Computed values

Al3InSb4 (space group P-43m)
functional: r2SCAN
ΔE_f: -0.25 eV atom⁻¹

Ba2ZrTiO6 (space group P4/mmm)
functional: LDA
remark: doubtful: it includes the strain energy of another functional's geometry
ΔE_f: -3.57 eV atom⁻¹

Zr3Ge3N8 (space group R-3m)
functional: PET-MAD-S 1.6 (machine-learned potential)
ΔE_f: -0.75 eV atom⁻¹

HfVO4 (space group P21)
functional: r2SCAN
remark: doubtful: it includes the strain energy of another functional's geometry
ΔE_f: -3.10 eV atom⁻¹

Ca2Be4AsP3 (space group Cm)
functional: PBE
ΔE_f: -0.72 eV atom⁻¹

Co4NiSi10 (space group R-3m)
functional: MACE-MPA-0 (machine-learned potential)
ΔE_f: -0.47 eV atom⁻¹

ordered WS0.5Se1.5 (space group C2/m), two-dimensional structure, 1 ML
functional: PET-MAD-S 1.6+D3(BJ) (machine-learned potential)
ΔE_f: -0.64 eV atom⁻¹

α-HGaO2
functional: PBEsol
ΔE_f: -1.67 eV atom⁻¹
lab value: formation enthalpy = -705.1 kJ/mol (powder, from solubility measurements and heat-capacity entropy)

rhombohedral ZnIn2S4 (space group R3m), sheet, 1 layer
functional: r2SCAN+D3(BJ)
ΔE_f: -0.75 eV atom⁻¹

ordered W0.5Mo0.5Si2 (space group P2_1/m)
functional: PET-OMat-S (machine-learned potential)
ΔE_f: -0.41 eV atom⁻¹

HfNbN2 (space group C2/m)
functional: PW91
remark: doubtful: it includes the strain energy of another functional's geometry
ΔE_f: -1.63 eV atom⁻¹

CoCuSi2 (space group Pmc2_1)
functional: PBEsol
ΔE_f: -0.32 eV atom⁻¹

Fe5Co2 (space group Fmmm)
functional: r2SCAN
remark: doubtful: it includes the strain energy of another functional's geometry
ΔE_f: -0.09 eV atom⁻¹

CoNi2Si6 (space group I4/mmm)
functional: PBE
ΔE_f: -0.42 eV atom⁻¹

Al7P2As2Sb3 (space group R3m)
functional: PBEsol+D3
remark: doubtful: it includes the strain energy of another functional's geometry
ΔE_f: -0.28 eV atom⁻¹

cesium hexafluorozirconate (space group P-3m1)
functional: PET-MAD-S 1.6 (machine-learned potential)
ΔE_f: -3.72 eV atom⁻¹

PbZrBr6 (space group P312), two-dimensional structure, 1 ML
functional: r2SCAN+D3(BJ)
ΔE_f: -1.55 eV atom⁻¹

YSc2N3 (space group I4/mmm)
functional: PBEsol
ΔE_f: -1.93 eV atom⁻¹

Co2SiO4 (space group Fd-3m)
functional: PBE
ΔE_f: -1.51 eV atom⁻¹
lab value: Co2SiO4 (Pnma): formation enthalpy = -1399 kJ/mol (298 K)

Bi6Te6SeS2, two-dimensional structure
functional: LDA
remark: doubtful: it includes the strain energy of another functional's geometry
ΔE_f: -0.22 eV atom⁻¹

AgCuAl (space group Imm2)
functional: r2SCAN+rVV10
remark: doubtful: it includes the strain energy of another functional's geometry
ΔE_f: -0.09 eV atom⁻¹

TiRuGe (space group P4/nmm)
functional: MACE-MPA-0 (machine-learned potential)
ΔE_f: -0.55 eV atom⁻¹

InGaSeTe (space group R3m)
functional: r2SCAN+D3(BJ)
ΔE_f: -0.47 eV atom⁻¹

WReSe4 (space group Cm), two-dimensional structure, 1 ML
functional: r2SCAN
remark: doubtful: it includes the strain energy of another functional's geometry
ΔE_f: -0.36 eV atom⁻¹